[r2SCAN+rVV10] Mg4Se5Zn (space group R3m, No. 160), (01-120) surface, terminated by Mg4Se5Zn over Mg4Se5Zn, from the bulk band edges: electron affinity = 3.7 eV
[r2SCAN+rVV10] Ca5Ga2Sb6 (space group Pbam), (010) surface, ending in Sb over Sb and Ca, from the bulk band edges: electron affinity = 3.8 eV
[HSE06] BBaBiO4 (space group Pnma, No. 62), (100) surface, terminated by BiO3B over O, from the bulk band edges: electron affinity = 2.2 eV
[r2SCAN] zinc silicate phase IV, (010) surface, terminated by O over Zn, from the bulk band edges: electron affinity = 4.7 eV
[HSE06] Ga2MgN4Si (space group I-42m, No. 121), (110) surface, terminated by MgSiN2 over N, from the bulk band edges: electron affinity = 2.0 eV
[HSE06] Tm(OH)2Cl (space group P21/m), (10-1) surface, ending in O over H, from the bulk band edges (remark: 4f levels left out): electron affinity = 1.0 eV
[r2SCAN+rVV10] C8H12MnN10O2 (space group Cc, No. 9), (010) surface, terminated by H over H, 2 H, C2N (out of C2ON3), N, H, C, CN, H, ON2 (out of C2ON3) and H, from the bulk band edges: electron affinity = 1.8 eV
[r2SCAN+U] BaV4O9 (space group P2/c), (10-1) surface, ending in O over O, from the bulk band edges: electron affinity = 4.6 eV
[r2SCAN+U] BiNiO3 (space group P-1), (112) surface, ending in O over O and 2 O, from the bulk band edges: electron affinity = 5.5 eV
[r2SCAN] AgAlMg2S4 (space group I-42m, No. 121), (101) surface, terminated by a half layer of Ag over S, from the bulk band edges: electron affinity = 3.2 eV
[HSE06] PuBr3-type dysprosium chloride, (010) surface, terminated by Cl over 2 Cl, from the bulk band edges (remark: 4f levels left out): electron affinity = 3.6 eV
[HSE06] Ba2GdCl7 (space group P21/c), (010) surface, ending in Cl over Ba, from the bulk band edges: electron affinity = 1.7 eV
[r2SCAN] O8Ru3Sr2 (space group C2/m, No. 12), (110) surface, terminated by O over O and Sr, from the bulk band edges: electron affinity = 3.3 eV
[r2SCAN+rVV10] Cu2GeMgTe4 (space group I-42m, No. 121), (101) surface, terminated by a half layer of Mg over Te, from the bulk band edges: electron affinity = 4.8 eV
[r2SCAN+rVV10] hafnium disulfide (space group P63/mmc, No. 194), (0001) surface, terminated by S over Hf, from the bulk band edges: electron affinity = 5.3 eV
[HSE06] Cu2GaBSe4 (space group I-4), (102) surface, ending in Se over Cu2GaBSe2, from the bulk band edges: electron affinity = 3.5 eV
[HSE06] Hf3O12Y4 (space group P-1, No. 2), (112) surface, terminated by O over O and 4 O, from the bulk band edges: electron affinity = 1.2 eV
[r2SCAN] Cu2Nb8O21 (space group C2/m, No. 12), (110) surface, terminated by O over O and Nb2O, from the bulk band edges: electron affinity = 4.2 eV
[HSE06] tetragonal rubidium hexaiodotellurate (space group P4/mnc, No. 128), (100) surface, terminated by I over I and Rb2TeI2, from the bulk band edges: electron affinity = 4.4 eV
[HSE06] Cd3BeTe4 (space group P-43m), (210) surface, ending in Be (out of CdBe) over Te, half a plane of Cd and Te, from the bulk band edges: electron affinity = 3.5 eV
[HSE06] MgO8Zn7 (space group Cm, No. 8), (001) surface, terminated by Zn2O2 over Zn2O2 and Zn2O2, from the bulk band edges: electron affinity = 4.3 eV
[r2SCAN] BaGeO5Sn (space group C2/c, No. 15), (100) surface, terminated by O over O and BaSnGeO, from the bulk band edges: electron affinity = 3.7 eV
[HSE06] Ca2N2Ni (space group I4/mmm, No. 139), (001) surface, terminated by Ca over N, from the bulk band edges: electron affinity = 1.1 eV
[r2SCAN] Ba2O21Ta6Te2 (space group C2/m, No. 12), (20-1) surface, terminated by a half layer of O over O, from the bulk band edges: electron affinity = 4.3 eV
[r2SCAN+rVV10] rock-salt strontium selenide (space group Fm-3m, No. 225), (100) surface, terminated by SrSe over SrSe, from the bulk band edges: electron affinity = 2.2 eV; vs experiment: SrSe (Fm-3m): electron affinity = 1.77 eV (temperature dependence of conductivity and thermionic emission)
[r2SCAN+U] manganese metasilicate (space group Pbcn, No. 60), (001) surface, terminated by O over SiO, from the bulk band edges: electron affinity = 3.1 eV
[HSE06] BeCd3Se4 (space group P-43m, No. 215), (110) surface, terminated by Se over 2 Cd, from the bulk band edges: electron affinity = 4.1 eV
[HSE06] BaO8P2Si (space group C2/m, No. 12), (100) surface, terminated by O over O, from the bulk band edges: electron affinity = 2.7 eV
[HSE06] Li4Ga3Si3O12Br (space group P-43n), (211) surface, ending in O (out of LiO) over half a plane of Li and O, from the bulk band edges: electron affinity = 2.9 eV
[HSE06] Ba2CePtO6 (space group Fm-3m), (100) surface, ending in O over 2 Ba, from the bulk band edges: electron affinity = 0.9 eV
[r2SCAN] BiGaO6Sr2 (space group I4/m, No. 87), (110) surface, terminated by a half layer of Sr2O2 over O, from the bulk band edges: electron affinity = 4.2 eV
[HSE06] C7H9Cl4Hg2NO (space group P-1, No. 2), (100) surface, terminated by H over Cl, O, H, Cl, C, H and HgC3H3, from the bulk band edges: electron affinity = 3.9 eV